First-principles data

Crystal & Space group & System & lab value & Functional & Result \\
\hline
hexagonal Li1 Pt2 Sn1 & P63/mmc & +1.5% biaxial strain in the (0001) plane & - & PBE & mean in-plane stress, positive in tension 2.996 GPa \\
BN & P-6m2 & - & BN (F-43m): volume = 5.91 Å³/atom (diffraction) & GFN1-xTB (tight binding) & volume 9.3 Å³ per atom \\